Computed values

compound	space group	case	theory	remark	result	observed
Ni7Pd2Fe2Mn	Pmm2	uniaxial strain ε = +1.6% along [010]	SevenNet-l3i5 (machine-learned potential)	-	volume 12.0 Å^3/atom	-
Pd3Ti3GeSi2	P-62m	-	DFT-PBE	-	ρ_calc 7.114 g/cm³; mean NN distance 2.532 angstrom; a-axis length 6.496 angstrom; length of lattice vector c 3.780 angstrom; average distance from the Pd site to its 12 nearest neighbors 2.803 angstrom	-
CdZnLi2P2	P-4m2	-	CHGNet 0.3.0 (machine-learned potential)	-	frequency of the lowest Γ-point optical mode (negative values denote imaginary frequencies) 56.52 cm⁻¹	-
Ni2CN	P4/mmm	in the unit cell of V2CN	DFT (LDA)	-	DOS within ~0.2 eV of EF 0.796 states/eV per atom; avg. Fermi velocity vF 3.357 10⁵ m/s; largest atomic spin magnetic moment 0.000 Bohr magnetons	-
Nb2SiC	P4/mmm	-	PET-OMAD-S (machine-learned potential)	-	frequency of the lowest Γ-point optical mode (negative values denote imaginary frequencies) -129.1 cm⁻¹	-
AlInO3	R3	under biaxial strain of +2.25% in the (0001) plane, other dimensions fixed	DFT-PBEsol	doubtful	hole conductivity effective mass (directional harmonic mean) 2.748 m₀	-
Bi3LaO8	Cm	-	HSE06@PBE	-	calculated smallest direct gap 2.232 eV	-
Co6La2Ba4O13	Fmmm	-	DFT-r2SCAN	-	calculated gap between occupied and unoccupied bands at the sampled k-points (may overestimate the band gap, reported as 0 below 0.1 eV) 0.99 eV	-
HfZrTi2N4	Pmmm	+1.6% biaxial strain in the (010) plane	DFT-r2SCAN	-	DOS within ~0.2 eV of EF 0.416 states/eV per atom; mean in-plane stress (negative in compression) 8.885 GPa	-
GaTlPAs	Pmm2	uniaxial strain ε = -1% along [001]	DFT (LDA)	-	frequency of the lowest Γ-point optical mode (negative values denote imaginary frequencies) 49.79 cm⁻¹	-
NiPtPdMn	Pmmm	in the unit cell of MnCoPtNi	DFT-PBE	doubtful	magnetization M 1.11 μ_B/atom	-
BaCaZr2O6	Imm2	-	MACE-MPA-0 (machine-learned potential)	-	volume 14.5 Å^3/atom	-
AgLiCl2	R-3m	-	DFT-PBEsol	-	hole conductivity effective mass (directional harmonic mean) 0.964 m₀	-
platinum monosilicide	P213	in the unit cell of CoSi	r²SCAN+SOC	doubtful	DOS within ~0.2 eV of EF 0.203 states/eV per atom	-
NaCl	P63mc	on the lattice of AgCl	DFT-PBE	-	mean NN distance 2.617 angstrom; average distance from the Na site to its 4 nearest neighbors 2.622 angstrom	-
ZnCa3O4	Pm-3m	-	DFT-PBE	doubtful	hole conductivity effective mass (directional harmonic mean) 1.120 m₀	-
CdMgSSe	P3m1	-	PBEsol+D3(BJ)	-	electron effective mass m* 0.16 m₀	-
CuInAsCl	I212121	+1% biaxial strain in the (100) plane	PET-OMat-S (machine-learned potential)	-	volume 25.9 Å^3/atom	-
Y6ZnInC2	P4/mmm	-	DFT-PBE	-	DOS within ~0.2 eV of EF 0.833 states/eV per atom	-
alpha-zirconium	P63/mmc	under biaxial strain of -3.6% in the (0001) plane, other dimensions fixed	DFT (LDA)	without LO-TO splitting	highest Γ-point phonon frequency 202 cm⁻¹	-
Cu10ScSr	P6/mmm	at a pressure of 16 GPa	CHGNet 0.3.0 (machine-learned potential)	-	volume 12.9 Å^3/atom	-
fluorite-type strontium difluoride	-	-	DFT-PBE	-	total (electronic + ionic) dielectric constant 7.8	static permittivity = 6.48
SrBaF4	P4/mmm	under biaxial strain of +2% in the (100) plane, other dimensions fixed	PBE+D3(BJ)	-	strain energy per atom 5.931 meV per atom; mean in-plane stress (negative in compression) 2.537 GPa	-
wurtzite CdS	P63mc	-2.4% biaxial strain in the (11-20) plane	WC	-	calculated bandgap 1.06 eV	unstrained CdS (P63mc): band gap = 2.42 eV
VZrHf2O8	Cmmm	(001)-plane biaxial strain: -1.2%	DFT-PBEsol	-	calculated bandgap 0.00 eV	-
cubic NbCaO3	-	-	DFT-PBEsol	-	ρ_calc 4.766 g/cm³; mean NN distance 2.155 angstrom; a-axis length 3.980 angstrom; average distance from the Nb site to its 6 nearest neighbors 1.990 angstrom	-
TiNbSi4	Amm2	+1.5% uniaxial strain along [001]	DFT-PBEsol	-	first-shell Ti bond distance (max.) 2.798 angstrom; mean transverse strain ε_trans -0.296 %	-
SnZrSr2O6	I4/m	(110)-plane biaxial strain: +2%	rigid-ion Morse (force field)	-	volume 14.2 Å^3/atom	-
Ta	Im-3m	at 20 GPa	DFT-PBE	-	volume 16.8 Å^3/atom	Ta (Im-3m) at ambient pressure: volume = 18.06 Å³/atom (diffraction)
NiPt3Ge2Si2	Pm	-	DFT-PBE	-	formation energy from the elements -0.49 eV per atom	-
Ti4S7Se	P3m1	-	r²SCAN+D3(BJ)	-	DOS within ~0.4 eV of EF 0.264 states/eV per atom	-
RuAlTi2O6	R3	-	DFT-PBE	doubtful: the average over energy may be far from the value at the Fermi level itself, and can even change the other way	DOS within ~0.2 eV of EF 0.440 states/eV per atom	-